First-principles data

cubic perovskite LaScO3 in Pm-3m by PET-OMat-S (machine-learned potential) → cell volume per atom 13.5 Å3/atom; vs expt.: LaScO3 (Pnma): volume = 13.31 Å³/atom (diffraction)